* Nb2Si in No. 189: r2SCAN+SOC average volume per atom 16 Å³/atom
* MoGaSb in No. 107: r2SCAN+D3(BJ)+SOC average volume per atom 17 Å³/atom
* KBa2AgBr6 in R3: MACE-MPA-0 (machine-learned potential) average volume per atom 40 Å³/atom
* rutile SnO2: SevenNet-l3i5 (machine-learned potential) average volume per atom 13 Å³/atom; vs lab value: volume 11.97 Å³/atom (diffraction)
* Sr2Ga2O5 in C2/m: DFT-PBEsol average volume per atom 13 Å³/atom
* MgCd3Hg2S6 in No. 156, -0.8% axial strain in the [11-20] direction: hybrid DFT (HSE06) average volume per atom 25 Å³/atom
* zinc-blende HgS, -0.5% axial strain in the [001] direction: HSEsol average volume per atom 25 Å³/atom; vs lab value: unstrained HgS (F-43m): volume 25.05 Å³/atom (diffraction)
* Al4TeS5 in P1: DFT (r2SCAN) average volume per atom 23 Å³/atom
* matlockite (PbFCl) in No. 129: DFT (r2SCAN) average volume per atom 20 Å³/atom; vs lab value: volume 20.40 Å³/atom (diffraction)
* SC16 GaAs in No. 205, (111) plane strained biaxially by +1.5%: CHGNet 0.3.0+D3(BJ) (machine-learned potential) average volume per atom 21 Å³/atom; vs lab value: unstrained GaAs (F-43m): volume 22.59 Å³/atom (diffraction)
* SnPtSe4 in P2/m: PET-OMAD-S (machine-learned potential) average volume per atom 24 Å³/atom
* TiIrP in P-62m: PET-MAD-S 1.6 (machine-learned potential) average volume per atom 14 Å³/atom